Simulation summary

| Compound | Symmetry | Case | Functional | Remark | Result | measured |
|---|---|---|---|---|---|---|
| GaZnCa2 | #225 | same cell size and shape as Ca2AuGa | PBEsol | - | room-temperature resistivity 26.2 uOhm cm | - |
| InBNP | #26 | - | PBEsol | - | electronic DOS in a window of about ±0.2 eV centered on the Fermi energy 0.098 states/eV per atom | - |
| ZnGaAlSO3 | P1 | - | HISS | - | direction-averaged hole mass m_h (harmonic mean) 1.838 m_0; G_H 45.08 GPa; Young's modulus (Voigt–Reuss–Hill average) 117.5 GPa; Γ-point frequency of the computational cell's topmost phonon branch 761.3 cm^-1; energy relative to the composition-weighted average of ZnGaAlS4 and ZnGaAlO4 in their I-4 forms 28.40 meV atom⁻¹; VRH Poisson's ratio 0.303 | - |
| Ag3CrS4 | #215 | same cell size and shape as CrAg3Se4 | HSE06 | - | electronic DOS in a window of about ±0.2 eV centered on the Fermi energy 0.557 states/eV per atom; spin polarization around the Fermi energy 8.38 %; maximum atom-resolved spin moment 2.138 μ_B | - |
| NaLiZnSe2 | Cm | - | PBEsol | doubtful | static dielectric constant κ 10.7 | - |
| foordite Nb2SnO6 | - | uniaxial strain ε = -2.4% along [100] | r2SCAN | - | a-axis lattice constant 16.76 Å; unit-cell parameter b 4.935 Å; c-axis lattice parameter 5.604 Å; crystal density 5.740 g/cm3; average nearest-neighbor distance 1.906 Å; shortest O–neighbor distance in the first coordination shell 1.833 Å | Nb2SnO6 (C2/c): a = 17.12 Å (film, 20 nm, X-ray diffraction, on the paper's own axes) |
| CuLaMg2P3 | #194 | - | HSE06 | - | electronic DOS in a window of about ±0.4 eV centered on the Fermi energy 0.258 states/eV per atom | - |
| YLiRb2Br6 | #225 | same cell size and shape as Rb2LiYCl6 | DD-RSH-CAM | - | calculated band gap 6.45 eV | - |
| Pb4SeS2Te | Cmmm | - | MACE-MPA-0 (machine-learned potential) | - | formation energy -0.48 eV per atom | - |
| CoRuTa | #194 | under 3 GPa | SG4 | - | volume per atom 13.3 Å³ per atom | - |
| AuCs2H5 | #107 | - | HISS | - | calculated minimum direct band gap 2.592 eV | - |
| NiCu2SiO4 | #10 | uniaxial strain ε = -1.6% along [001] | r2SCAN | - | maximum atom-resolved spin moment 1.634 μ_B; strain energy per atom 2.309 meV atom⁻¹; axial stress under uniaxial loading (tensile positive) -4.529 GPa | - |